Computed values

compound  symmetry  theory  remark  result  observed
calcium manganese germanide CaMnGe  P4/nmm  r²SCAN  -  maximum on-site magnetic moment 3.91 μ_B; net magnetization 0.00 T; magnetic energy difference ΔE = E_other − EFM (lowest-energy other order) -322 meV per magnetic atom  ordered moment 3.8 μB (powder, for Mn, neutron diffraction)
vanadium ditelluride  Pa-3  r2SCAN+rVV10  -  maximum on-site magnetic moment 2.54 μ_B; net magnetization 0.45 T; magnetic energy difference ΔE = E_other − EFM (lowest-energy other order) 23 meV per magnetic atom  -
Au2 F6 O2  P21  r2SCAN+rVV10  the magnetic order is undecided  maximum on-site magnetic moment 0.58 μ_B; net magnetization 0.05 T  -
titanium manganese carbide Ti15MnC10  R3m  r²SCAN  -  maximum on-site magnetic moment 2.91 μ_B; net magnetization 0.00 T; absolute DOS spin polarization at EF 0.00 %; magnetic energy difference ΔE = E_other − EFM (lowest-energy other order) -7 meV per magnetic atom  -
gallium titanium oxide GaTiO3  C2/m  r2SCAN+U  -  maximum on-site magnetic moment 0.69 μ_B; net magnetization 0.00 T; magnetic energy difference ΔE = E_other − EFM (lowest-energy other order) -30 meV per magnetic atom  -
kappa-Fe3AlC  Pm-3m  GGA-PBEsol  the magnetic order is undecided  maximum on-site magnetic moment 0.90 μ_B; net magnetization 0.30 T; absolute DOS spin polarization at EF 58 %; magnetic energy difference ΔE = E_other − EFM (lowest-energy other order) -1 meV per magnetic atom  -
CrRu3Al2  P-3m1  r²SCAN  the magnetic order is undecided  maximum on-site magnetic moment 2.10 μ_B; net magnetization 0.00 T; absolute DOS spin polarization at EF 0.00 %; magnetic energy difference ΔE = E_other − EFM (lowest-energy other order) -1 meV per magnetic atom  -
SrNiHf2O6  P21/m  r2SCAN+U  -  maximum on-site magnetic moment 1.65 μ_B; net magnetization 0.00 T; magnetic energy difference ΔE = E_other − EFM (lowest-energy other order) -99 meV per magnetic atom  -
lithium oxide Li7O3  R-3m  r²SCAN  the magnetic order is undecided  maximum on-site magnetic moment 0.14 μ_B; net magnetization 0.12 T; absolute DOS spin polarization at EF 52 %  -
nickel manganese titanium nitride NiMnTi2N4  Pmm2  r²SCAN  -  maximum on-site magnetic moment 3.00 μ_B; net magnetization 0.00 T; absolute DOS spin polarization at EF 0.00 %; magnetic energy difference ΔE = E_other − EFM (lowest-energy other order) -33 meV per magnetic atom  -
Co1 Li1 Pb8 Pd8 Zr8  P-42m  r²SCAN  -  maximum on-site magnetic moment 1.81 μ_B; net magnetization 0.00 T; absolute DOS spin polarization at EF 0.00 %; magnetic energy difference ΔE = E_other − EFM (lowest-energy other order) -7.3 meV per magnetic atom  -
dimanganese arsenide  P4/nmm  r2SCAN+rVV10  the magnetic order is undecided  maximum on-site magnetic moment 3.94 μ_B; net magnetization 0.25 T; absolute DOS spin polarization at EF 69 %; magnetic energy difference ΔE = E_other − EFM (lowest-energy other order) -119.9 meV per magnetic atom  ordered moment 3.5 μB (for Mn, neutron powder diffraction)